DFT results

At the DFT (PBE) level, cubic Ti2SrBaO6 (Fm-3m, No. 225) (uniaxial [111] strain of -3%) shows an electron effective mass of 0.53 m_e.
At the rigid-ion Morse (force field) level, rhombohedral Zn3Mg4O7 (R3m, No. 160) (biaxial ε_∥ = -0.5%, (0001) plane) shows a volume of 9.3 Å³/atom.
According to DFT (PBE), SiO2 (Fd-3m) (at 4.5 GPa) (remark: doubtful) has a hole mass (harmonic mean over directions) of 1.555 m_e.
At the SevenNet-0 (machine-learned potential) level, L12 Ni3Fe shows a volume of 11.0 Å³/atom. As measured, it has a volume of 11.14 Å³/atom (diffraction).
At the PBE+D3(BJ) level, trigonal ZrSSe (P3m1, No. 156) shows a volume of 23.1 Å³/atom.
At the DFT (PBE) level, V7Ru6P8 (P6/m) shows a lattice constant a of 10.24 Å and a lattice constant c of 3.095 Å.
At the GLLB-SC level, orthorhombic TiSrO3 (Amm2, No. 38) shows an electron effective mass of 0.79 m_e. When TiSrO3 (phase not stated) is measured, the electron mass is 4.9 m_e (5.3e+20 carriers per cm³, 4.2 K, density-of-states, all ellipsoids, n-type hydrogen-reduced, magnetic susceptibility).
At the DFT (LDA) level, L12 Ni3Ge shows a bulk modulus of 245 GPa.
At the PBE+D3(BJ) level, orthorhombic PbCsBr2I (Imma, No. 74) (atomic ordering with C2/m symmetry) shows a calculated band gap of 1.42 eV.
At the revTPSS level, D022 Ga3Ta (remark: doubtful: it includes the strain energy of another functional's geometry) shows a formation energy of -0.27 eV/atom.
At the DFT (PBE) level, TbFe6In4Si2 (P6/mmm) shows a formation energy of -0.20 eV/atom.
At the PET-OMAD-S (machine-learned potential) level, trigonal In2CS (P3m1, No. 156) shows a bulk modulus of 69 GPa.
At the DFT (r2SCAN) level, orthorhombic RhNiCsF6 (Imma, No. 74) shows a largest spin moment on one atom of 1.750 μB.
At the DFT (LDA) level, ScGaAlInO6 (R3) (+0.75% uniaxial strain along [0001]) shows a lowest optical phonon at the zone centre (negative if imaginary) of 153.1 cm⁻¹.
At the optB88-vdW level, rhombohedral AlLiSe2 (R-3m, No. 166) shows an elastic Debye temperature of 369.5 K.
According to DFT (r2SCAN), Ga2SbCl (P-6m2) has a density of states within about 0.2 eV of the Fermi level of 0.219 states/eV per atom.
At the DFT (PBE) level, monoclinic TaTiGeSi3 (C2, No. 5) (-3.6% biaxial (100) strain at constant perpendicular cell length) shows a density of states within about 0.2 eV of the Fermi level of 0.246 states/eV per atom, an energy relative to the unstrained cell of 52.08 meV/atom and a mean in-plane stress, positive in tension of -16.87 GPa.
At the DFT (LDA) level, monoclinic CaBaSi4 (P2/m, No. 10) (remark: doubtful: it includes the strain energy of another functional's geometry) shows a formation energy of -0.42 eV/atom.
At the CHGNet 0.3.0 (machine-learned potential) level, cubic Co2Zr (Fd-3m, No. 227) shows a lowest optical phonon at the zone centre (negative if imaginary) of 62.01 cm⁻¹.
At the MACE-MPA-0 (machine-learned potential) level, tetragonal Zr2CaPbO6 (P4/mmm, No. 123) shows a formation energy of -2.88 eV/atom.
At the SevenNet-0 (machine-learned potential) level, BaHfFe2Si2 (P4mm) (+1.6% biaxial strain in the (100) plane) shows an energy relative to the unstrained cell of 3.060 meV/atom and a mean in-plane stress, positive in tension of 1.508 GPa.
According to PET-MAD-S 1.6 (machine-learned potential), rhombohedral SrRa2P2O8 (R-3m, No. 166) has a volume of 15.2 Å³/atom.
At the EAM (force field) level, cubic PbMg2 (Fm-3m, No. 225) (uniaxial [110] strain of +1%) shows a lowest optical phonon at the zone centre (negative if imaginary) of 156.3 cm⁻¹.
At the PBE+U level, triclinic CoY4O7 (P-1, No. 2) shows a magnetic moment of 0.00 μB/atom.
According to DFT (PBEsol), hexagonal ZnAg (P-6m2, No. 187) has a formation energy of -0.05 eV/atom. In the lab, ZnAg (Pm-3m) shows a formation enthalpy of -13 kJ/mol.
At the Stillinger-Weber (force field) level, Hg2SSe (P-4m2) shows a volume of 26.6 Å³/atom.
According to GFN1-xTB (tight binding), α-Ti (P63/mmc, No. 194) (remark: without LO-TO splitting) has a highest zone-center phonon of 307 cm-1.
At the RPBE level, tetragonal Al2CoRh (P4/mmm, No. 123) (uniaxial [100] strain of +0.75%) shows a lowest optical phonon at the zone centre (negative if imaginary) of 156.4 cm⁻¹.
According to PBE+D3(BJ), monoclinic ReMoW2Te8 (Pm, No. 6) (uniaxial [100] strain of -0.8%) has a volume of 24.5 Å³/atom.
At the DFT (PBEsol) level, orthorhombic MoGeSi (Cmcm, No. 63) (biaxial ε_∥ = +2%, (010) plane) shows a calculated band gap of 0.00 eV.
According to DFT (PBEsol), monoclinic InSc6YN8 (C2/m, No. 12) (under 6 GPa pressure) has a volume of 11.5 Å³/atom.
According to r²SCAN+D3(BJ), hexagonal La2O3 (P-3m1, No. 164) (uniaxial [0001] strain of +2%) (remark: doubtful) has an electron effective mass of 1.39 m_e.